Computed values

## MoTaSe4 in Pmmn, #59
PBE+D3(BJ) results
longest distance from Mo to its first shell of neighbours: 2.550 Å

## BiMgNa in P4/nmm, #129
DFT (PBEsol) results
bulk modulus: 26 GPa

## wurtzite SiGe in P6_3mc, #186, ε_biax = +2.4% in the (10-10) plane
DFT (r2SCAN) results
volume: 22.1 Å³/atom

## hexagonal lanthana in P-3m1, #164, uniaxial strain ∥ [11-20]: +3%
DFT (PBEsol) results
remark: without LO-TO splitting
top optical phonon: 440 cm-1
lab value: unstrained La2O3 (P-3m1): highest zone-centre phonon = 408 cm⁻¹ (single crystal, Raman spectroscopy)

## WSnO5 in Pmc2_1, #26, uniaxial strain ∥ [001]: -2%
DFT (r2SCAN) results
remark: doubtful: two programs disagree under PBEsol
hole mass (harmonic mean over directions): 4.367 m_e

## titanium dioxide in P6_3/mmc, #194
DFT (PBE) results
volume: 24.7 Å³/atom
lab value: TiO2 (P42/mnm): volume = 10.39 Å³/atom (300 K, diffraction)

## Ce2BeAs2Te in P-6m2, #187, under an applied pressure of 3 GPa
DFT (PBEsol) results
change in volume: -6.025 %

## ZnBeS2 in R3m, #160
HSE06+D3(BJ) results
calculated band gap: 3.83 eV

## Mg6GeZnSe8 in C2/m, #12
DFT (PBE) results
mean distance from the Ge site to its 6 nearest neighbours: 2.805 Å

## Cu2GaAlO4 in P-3m1
DFT (PBEsol) results
lattice constant a: 2.912 Å
lattice constant c: 11.37 Å
density: 5.726 g/cm³
mean distance to the nearest neighbour: 1.875 Å
shortest distance from Al to its first shell of neighbours: 1.930 Å
longest distance from Al to its first shell of neighbours: 1.930 Å

## IrTi5Hf2Si8 in Pm, #6
DFT (LDA) results
remark: doubtful: it includes the strain energy of another functional's geometry
energy of formation: -0.76 eV/atom

## Cd2HgS2Se in Imm2
Stillinger-Weber (force field) results
remark: without LO-TO splitting
top optical phonon: 368 cm-1

## GaInS2 in P4/mmm, #123
DFT (PBEsol) results
energy of formation: -0.43 eV/atom

## Ni2CaP2 in I4/mmm, #139, uniaxial strain ∥ [001]: +3.6%
DFT (PBE) results
volume: 14.6 Å³/atom

## NiCoGeSi in Pmc2_1, #26, uniaxial strain ∥ [100]: -1.5%
DFT (PBE) results
longest distance from Ni to its first shell of neighbours: 2.792 Å
mean transverse strain: 0.605 %

## ZnMn3C in Pm-3m, #221, AFM stacking of FM (111) layers
DFT (PBEsol) results
remark: doubtful
density of states within about 0.4 eV of the Fermi level: 0.942 states/eV per atom